Computed values

When CoTiSi (Pnma) is calculated with PBEsol, the power reflection coefficient at 589 nm is 56.72 %, the optical constant n at 589 nm is 3.616, the optical constant n at 193 nm is 1.742 and the extinction coefficient k at 193 nm is 1.823.
We ran HSE06 on Pb3ZnPd4Sr2 (P-4m2) and found that its electronic DOS in a window of about ±0.2 eV centered on the Fermi energy is 0.417 states/eV per atom.
When IrCu4Ag4 (I4/mmm) is calculated with PBEsol, the volume is 14.1 Å^3/atom.
We ran r2SCAN on Ir3RuO8 (Immm) and found that its volume is 10.6 Å^3/atom.
When Au2ZnRh2Y3 (Ama2) is calculated with BEEF-vdW, the electronic DOS in a window of about ±0.4 eV centered on the Fermi energy is 0.603 states/eV per atom.
When C8H6N2O2Se4 (P-1) (at 1.5 GPa) is calculated with BEEF-vdW (remark: doubtful), the electron band mass is 0.48 mₑ.
We ran RPA@r²SCAN on MnB2 (R-3m) and found that its formation energy is -0.26 eV atom⁻¹. Experiment gives MnB2 (hexagonal, P6/mmm) a formation enthalpy of -94.1 kJ/mol (298.15 K).
We ran LDA on Al5InSb6 (Pm) (-0.5% biaxial strain parallel to (001)) (remark: doubtful: the result may have an error that comes from the set-up or the analysis) and found that its electron band mass is 0.15 mₑ.
We ran r²SCAN+rVV10 on Cs2PF6 (Fm-3m) (remark: doubtful: the average over energy may be far from the value at the Fermi level itself, and can even change the other way) and found that its electronic DOS in a window of about ±0.2 eV centered on the Fermi energy is 0.459 states/eV per atom.
When AlCo2Mo (Fm-3m) (up-up-down-down spin configuration) is calculated with LDA, the electronic DOS in a window of about ±0.4 eV centered on the Fermi energy is 1.252 states/eV per atom and the highest spin moment of any atom is 0.646 μ_B.
When Ti2Mn2Pd2AlGe (P-4m2) is calculated with PET-OMat-S (machine-learned potential), the volume is 13.8 Å^3/atom.
We ran r2SCAN on GaAuGeSe4 (I-4) and found that its Hill shear modulus is 21.14 GPa, its polycrystalline Young's modulus (Hill) is 54.02 GPa, its C11 is 58.16 GPa, its C12 is 26.83 GPa and its C13 is 33.39 GPa.
We ran PBEsol on NiRu5W2 (Amm2) and found that its volume is 13.5 Å^3/atom.
When TiO (P-62m) is calculated with mBEEF, the volume is 10.3 Å^3/atom. When TiO (Fm-3m) is measured, the volume is 9.11 Å³/atom (diffraction).
When HfSi3C4 (Amm2) (ordered, space group Amm2) is calculated with PBEsol, the volume is 11.7 Å^3/atom.
We ran PBEsol on wurtzite ZnS (P6_3mc) (+2.4% shear, axes [1-100] and [11-20]) and found that its directionally averaged hole effective mass (harmonic mean) is 0.448 mₑ, its energy relative to the unstrained structure is 1.141 meV/atom and its τ is 0.797 GPa. Measurements on unstrained ZnS (P63mc) find a hole mass of 0.49 m_e (in the basal plane, top).
When C6H10O3 (P3_2) (at 8 GPa) is calculated with rVV10, the softest optical mode frequency at q = 0 (negative if unstable) is 61.17 cm-1.
When In5Ru4Fe (P4/mmm) is calculated with PBEsol, the volume is 16.1 Å^3/atom.
We ran TASK on PbCO3 (Pmmn) (at the lattice parameters of BaCO3) and found that its electron band mass is 1.52 mₑ.
When ReCs3H6 (Fm-3m) is calculated with PBEsol, the volume is 19.0 Å^3/atom.
We ran PBEsol on Ba2SiOSe3 (P2_1/m) (remark: doubtful) and found that its directionally averaged hole effective mass (harmonic mean) is 0.506 mₑ.
When Cu9Pd2Pt (P4/mmm) is calculated with MACE-MPA-0 (machine-learned potential), the volume is 12.9 Å^3/atom.
We ran SCAN0 on C4H6 (C2/m) and found that its theoretical E_g^dir is 7.299 eV.
When AlGaIn4N3As3 (Cm) (at 5 GPa) is calculated with PET-OMAD-S (machine-learned potential), the volume is 18.4 Å^3/atom.
When C18H10Cl2O2S2 (P-1) (at 1 GPa) is calculated with HSE06+D3, the maximum distance from O to its first-shell neighbors is 1.224 angstrom and the (V − V_0)/V_0 is -7.158 %.
We ran HSE06 on InCuMg2Se4 (P1) (ordered P1 structure with 54% unlike-atom pairs) and found that its theoretical energy band gap is 0.90 eV.
We ran WC on Al6Cu2CoIr (P3m1) and found that its theoretical energy band gap is 0.00 eV.
When ilmenite-type ZnGeO3 (R-3) (-2.25% (11-20) biaxial strain, out-of-plane dimension fixed) is calculated with r2SCAN, the E_onset (α = 10 μm⁻¹) is 5.071 eV, the power reflection coefficient at 589 nm is 10.81 %, the optical constant n at 589 nm is 1.980, the extinction coefficient k at 589 nm is 0.000, the optical constant n at 193 nm is 2.269 and the extinction coefficient k at 193 nm is 0.309.
When Ir4Sb4TeS3 (R3) (at the lattice parameters of Ir4Bi4TeS3) is calculated with PBEsol, the directionally averaged hole effective mass (harmonic mean) is 0.441 mₑ and the median optical excitation energy is 3.093 eV.
We ran PET-OMat-S (machine-learned potential) on NiCoFe2Cu (P4mm) and found that its volume is 11.4 Å^3/atom.
When GaAl6NAs6 (Cm) (+1.2% uniaxial strain along [100]) is calculated with LMBJ, the theoretical energy band gap is 0.97 eV.
We ran SCAN on CB4Cl6O (R3m) (at 4 GPa) and found that its theoretical energy band gap is 4.34 eV.